Simulation summary

C1 S14 (R-3m, #166), under an applied pressure of 1.5 GPa; rev-vdW-DF2; me*: 0.48 m_0
MnFe3 (Fm-3m); DFT (LDA); net spin moment: 1.71 μB/atom
Li1 Lu2 Nb1 O6 (P2₁/c, #14), under biaxial strain of +1.6% in the (010) plane; DFT (PBEsol); volume per atom: 11.7 Å³ per atom
O1 Si1 Y1 (R-3m, #166); DFT (LDA); me*: 0.66 m_0
C1 S2 (Cmce, #64), under an applied pressure of 1.5 GPa; rVV10 (remark: doubtful); orientationally averaged effective hole mass (harmonic average): 0.800 m_0
Au1 V2 (C2/m, #12); SevenNet-0 (machine-learned potential); G_Hill: 40.07 GPa; polycrystalline Young's modulus (Hill): 112.1 GPa; Poisson's ratio from the Hill-averaged bulk and shear moduli: 0.399; longitudinal sound velocity vl (polycrystalline): 4.630 km/s; speed of sound (shear waves, polycrystal): 1.898 km/s; Debye temperature from elastic constants: 260.1 K
Eu1 Ge3 Ni1 (I4mm, #107); DFT (PBEsol); calculated band-gap energy: 0.00 eV [measured: band gap = 0 eV (metallic, no gap)]
Bi3 Cu2 P1 Pb2 (C2, #5); WC (remark: doubtful: it includes the strain energy of another functional's geometry); formation energy from the elements: 0.29 eV/atom
La2 O5 Se2 Sn2 (I4/mmm, #139); OFR2; volume per atom: 18.3 Å³ per atom
Ag1 Al3 Co1 Ir1 (I4/mmm, #139); PBEsol+SOC; mean density of states in a window of roughly ±0.4 eV centred on EF: 0.377 states/eV per atom
ordered Hf₂.₅Zr₀.₅Se₄ (P1, #1); DFT (r2SCAN); largest Se–ligand distance in the first coordination shell: 2.922 Å
Co1 Ta1 (P4/mmm, #123); SCAN; mean density of states in a window of roughly ±0.2 eV centred on EF: 0.921 states/eV per atom; average Fermi velocity: 4.628 10⁵ m/s
Al1 C2 V4 Zn1 (P-6m2, #187), +3% [1-100] uniaxial strain; DFT (r2SCAN); a-axis lattice constant: 2.960 Å; lattice parameter c: 12.92 Å; density: 5.515 g/cm³; average nearest-neighbor distance: 2.183 Å; min. Al–1NN distance: 2.738 Å; largest Al–ligand distance in the first coordination shell: 2.960 Å
Al4 Ga1 N2 P3 (I-4m2, #119), +1% [001] uniaxial strain; DFT (r2SCAN); strain energy per atom: 0.448 meV atom⁻¹; axial stress under uniaxial loading (tensile positive): 0.955 GPa
C4 Si2 Ti1 W1 (P3m1, #156), P3m1 site ordering, fraction of unlike pairs = 10%; DFT (PBEsol); volume per atom: 11.5 Å³ per atom
C₁₀H₆Br₂CuI₄N₂ (P-1, #2); r2SCAN+D3(BJ); volume per atom: 17.8 Å³ per atom [measured: volume = 18.18 Å³/atom (293 K, diffraction)]
NbRu2Al (P4/mmm), -1% biaxial strain in the (100) plane; DFT (r2SCAN); volume per atom: 14.4 Å³ per atom [measured: unstrained NbRu2Al (Fm-3m): volume = 14.43 Å³/atom (diffraction)]
Al1 S2 (P-1, #2); r2SCAN+D3(BJ); calculated minimum direct band gap: 1.999 eV
Cl6 Ni1 Ti1 (P-31m, #162); HLE16 (remark: doubtful); orientationally averaged effective hole mass (harmonic average): 4.280 m_0
C2 Ru1 U2 (I4/mmm, #139); MACE-MPA-0 (machine-learned potential); incompressibility: 186 GPa
PtAuAg2 (R-3m); EAM (force field); G_Hill: 41.77 GPa; polycrystalline Young's modulus (Hill): 115.0 GPa; C11: 260.2 GPa; C12: 148.8 GPa; C13: 107.4 GPa; C33: 189.8 GPa
O5 V1 W1 (C2/c, #15); DFT (r2SCAN); mean density of states in a window of roughly ±0.4 eV centred on EF: 0.389 states/eV per atom
H1 K1 Na1 P1 (P3m1, #156), +1.5% [11-20] uniaxial strain; HSEsol; me*: 0.28 m_0
P4 V1 (C2/c, #15), under biaxial strain of +1.5% in the (100) plane; PBEsol+DMFT; largest persistent d-electron local moment in the paramagnet: 0.729 μB; maximum instantaneous local moment of a d shell: 2.007 μB; mass enhancement m*/m: 1.785
Hf (Fm-3m, #225); RPA@r2SCAN; relative energy E_rel (reference: R-3m structure): 49.49 meV atom⁻¹
Ca6SnSiO2 (P4/mmm), -2.4% biaxial strain in the (110) plane; DFT (PBEsol); strain energy per atom: 12.04 meV atom⁻¹; average in-plane normal stress (+ tensile, − compressive): -3.923 GPa
In2 Se5 Sr2 (Ima2, #46); DFT (r2SCAN); formation energy from the elements: -1.38 eV/atom
Al1 Nb1 O6 Sr2 (I4/mmm, #139), P4/mmm site ordering, fraction of unlike pairs = 100%; r2SCAN+rVV10 (remark: doubtful: it includes the strain energy of another functional's geometry); formation energy from the elements: -3.42 eV/atom
ordered PuSe₀.₂₅S₀.₇₅ (Pm-3m, #221); DFT (LDA); volume per atom: 20.9 Å³ per atom
Cd2 Mg2 S3 Se1 (Amm2, #38); hybrid DFT (HSE06); volume per atom: 24.9 Å³ per atom
Hg2 Mg1 Pb1 Te4 (I-42m, #121); DFT (r2SCAN); volume per atom: 38.0 Å³ per atom
Bi1 Hf2 Sb1 Ti2 (I4mm, #107); N12; mean density of states in a window of roughly ±0.2 eV centred on EF: 0.598 states/eV per atom